We ran r2SCAN on LiAg in R-3m and found that its computed band gap is 0.00 eV.

When SnSiGeO6 in P1 is calculated with HSE06@PBE, the computed band gap is 4.64 eV.

When a two-dimensional crystal of Sn2SSe is calculated with PBEsol (remark: doubtful: the k-points may have missed a band edge, or a crossing of bands), the computed band gap is 0.98 eV.

We ran PBEsol on TaNb2 in Fmmm and found that its computed band gap is 0.00 eV.

When the (110) face of periclase (MgO) (10.5 Å film) is calculated with HSE06@PBE, the computed band gap is 3.62 eV. Measurements on bulk MgO (rock-salt, Fm-3m) find a band gap of 7.8 eV (approximate).

We ran PBE on the hexagonal diamond Si (0001) surface in P63/mmc (12.7 Å film, hydrogen-capped) and found that its computed band gap is 0.76 eV. Measurements on bulk Si (4-layer polytype, P63/mmc) find a band gap of 1.2 eV (optical transmission).

We ran PBE on the RuNbO4 (100) surface in Cmmm (13.0 Å film) and found that its computed band gap is 0.00 eV.

We ran PBEsol on NbCo2Al in P4/mmm and found that its computed band gap is 0.00 eV.

When the (001) face of sanmartinite (ZnWO4) (10.0 Å film) is calculated with PBEsol, the computed band gap is 3.15 eV.

We ran PBEsol on the hcp Ag (0001) surface in P63/mmc (7.2 Å film) and found that its computed band gap is 0.00 eV. Experiment gives bulk Ag (Fm-3m) a band gap of 0 eV (a metal, no gap).

When a two-dimensional crystal of InTe in R3m (1 layer) is calculated with PBE0@PBE, the computed band gap is 2.87 eV. Experiment gives InTe (P63/mmc) a band gap of 1.8 eV (film, 2 layers, scanning tunnelling spectroscopy).

When InGa2Al2P5 in Cm is calculated with WC, the computed band gap is 1.46 eV.

We ran LDA on Si3Ge5 in P1 and found that its computed band gap is 0.00 eV.

We ran GLLB-SC on a two-dimensional crystal of Sb4S3Se3 in Pm (2 layers) and found that its computed band gap is 1.78 eV. Experiment gives Sb4S3Se3 (alloy, Pnma) a band gap of 1.33 eV (nanostructure, optical absorption).

We ran PBEsol on the (10-10) surface of wurtzite SiGe in P63mc (10.3 Å film, hydrogen-capped) and found that its computed band gap is 0.88 eV. Measurements on Si0.5Ge0.5 (alloy, amorphous) find an optical gap of 1.45 eV (film, hydrogenated a-Si,Ge:H, about 50 at.% Ge, glow discharge, Tauc plot).

We ran LDA on a two-dimensional crystal of WS2 in P63/mmc (2 layers) and found that its computed band gap is 1.16 eV. Experiment gives WS2 (2H, P63/mmc) an optical gap of 1.99 eV (monolayer, film, photoluminescence).